{"compound": "BaAu₂InGe", "space_group": "P4/nmm", "method": "DFT-r2SCAN", "shear elastic modulus [GPa]": 26.0, "E-modulus [GPa]": 69.3, "Poisson coefficient": 0.33, "density ρ [g/cm3]": 9.84, "bulk modulus [GPa]": 68.7, "elastic anisotropy index Aᵁ": 0.54}
{"compound": "Ni12IrZn3", "space_group": "P4/mmm", "method": "DFT-r2SCAN", "shear elastic modulus [GPa]": 89.3, "E-modulus [GPa]": 234, "Poisson coefficient": 0.31, "density ρ [g/cm3]": 10.2, "bulk modulus [GPa]": 205, "elastic anisotropy index Aᵁ": 1.3}
{"compound": "BeAl2O4", "space_group": "Pnma", "method": "DFT-r2SCAN", "shear elastic modulus [GPa]": 163, "E-modulus [GPa]": 398, "Poisson coefficient": 0.22, "density ρ [g/cm3]": 3.71, "bulk modulus [GPa]": 236, "elastic anisotropy index Aᵁ": 0.08, "measured": "shear modulus = 160 GPa (chrysoberyl, single crystal, 298 K, isotropic average), Young's modulus = 446 GPa, Poisson's ratio = 0.3, density = 3.73 g/cm³ (chrysoberyl), bulk modulus = 242 GPa (high-pressure X-ray diffraction)"}
{"compound": "horváthite-(Y) (NaY(CO₃)F₂)", "method": "DFT-r2SCAN", "shear elastic modulus [GPa]": 30.0, "E-modulus [GPa]": 79.6, "Poisson coefficient": 0.33, "density ρ [g/cm3]": 3.47, "bulk modulus [GPa]": 73.5, "elastic anisotropy index Aᵁ": 5.7}
{"compound": "ScHf₆N₈", "space_group": "Fm3̄m", "method": "DFT-r2SCAN", "shear elastic modulus [GPa]": 185, "E-modulus [GPa]": 447, "Poisson coefficient": 0.21, "density ρ [g/cm3]": 11.3, "bulk modulus [GPa]": 254, "elastic anisotropy index Aᵁ": 0.09}
{"compound": "BaPtAl₆", "space_group": "P4/mmm", "method": "DFT-r2SCAN", "shear elastic modulus [GPa]": 49.9, "E-modulus [GPa]": 124, "Poisson coefficient": 0.24, "density ρ [g/cm3]": 4.95, "bulk modulus [GPa]": 79.2, "elastic anisotropy index Aᵁ": 0.10}
{"compound": "Mg₃NbRh₄", "space_group": "Pmmm", "method": "DFT-r2SCAN", "shear elastic modulus [GPa]": 70.2, "E-modulus [GPa]": 181, "Poisson coefficient": 0.29, "density ρ [g/cm3]": 7.91, "bulk modulus [GPa]": 143, "elastic anisotropy index Aᵁ": 0.10}
{"compound": "La3Si3Cl2", "space_group": "C2/m", "method": "r2SCAN+rVV10", "shear elastic modulus [GPa]": 37.8, "E-modulus [GPa]": 95.3, "Poisson coefficient": 0.26, "density ρ [g/cm3]": 4.70, "bulk modulus [GPa]": 66.3, "elastic anisotropy index Aᵁ": 0.30}
{"compound": "Sr2ZrVO6", "space_group": "P21/c", "method": "r2SCAN+U", "shear elastic modulus [GPa]": 80.3, "E-modulus [GPa]": 208, "Poisson coefficient": 0.30, "density ρ [g/cm3]": 5.41, "bulk modulus [GPa]": 171, "elastic anisotropy index Aᵁ": 0.07}
{"compound": "Ni₄RuGa₅", "space_group": "P4/mmm", "method": "DFT-r2SCAN", "shear elastic modulus [GPa]": 66.9, "E-modulus [GPa]": 179, "Poisson coefficient": 0.34, "density ρ [g/cm3]": 9.26, "bulk modulus [GPa]": 184, "elastic anisotropy index Aᵁ": 1.2}
{"compound": "Y₃Mg₃CuAgZn", "space_group": "P6̄", "method": "DFT-r2SCAN", "shear elastic modulus [GPa]": 26.6, "E-modulus [GPa]": 69.7, "Poisson coefficient": 0.31, "density ρ [g/cm3]": 4.72, "bulk modulus [GPa]": 61.4, "elastic anisotropy index Aᵁ": 1.3}
{"compound": "Zr2Ni3Sn2", "space_group": "R3m", "method": "DFT-r2SCAN", "shear elastic modulus [GPa]": 55.7, "E-modulus [GPa]": 148, "Poisson coefficient": 0.33, "density ρ [g/cm3]": 8.31, "bulk modulus [GPa]": 141, "elastic anisotropy index Aᵁ": 0.34}
{"compound": "Co₄ZnGa₃", "space_group": "R3̄m", "method": "DFT-r2SCAN", "shear elastic modulus [GPa]": 95.9, "E-modulus [GPa]": 240, "Poisson coefficient": 0.25, "density ρ [g/cm3]": 9.15, "bulk modulus [GPa]": 163, "elastic anisotropy index Aᵁ": 0.75}
{"compound": "BaZnGa₆", "space_group": "P4/mmm", "method": "DFT-r2SCAN", "shear elastic modulus [GPa]": 33.0, "E-modulus [GPa]": 83.2, "Poisson coefficient": 0.26, "density ρ [g/cm3]": 6.26, "bulk modulus [GPa]": 57.7, "elastic anisotropy index Aᵁ": 0.33}
{"compound": "Ca₂PtAu₃Ga₄", "space_group": "P4̄m2", "method": "DFT-r2SCAN", "shear elastic modulus [GPa]": 23.7, "E-modulus [GPa]": 65.5, "Poisson coefficient": 0.38, "density ρ [g/cm3]": 9.60, "bulk modulus [GPa]": 88.0, "elastic anisotropy index Aᵁ": 0.41}
{"compound": "Sr₄P₂O", "space_group": "Cmce", "method": "r2SCAN+rVV10", "shear elastic modulus [GPa]": 32.3, "E-modulus [GPa]": 80.9, "Poisson coefficient": 0.25, "density ρ [g/cm3]": 3.89, "bulk modulus [GPa]": 53.7, "elastic anisotropy index Aᵁ": 0.74}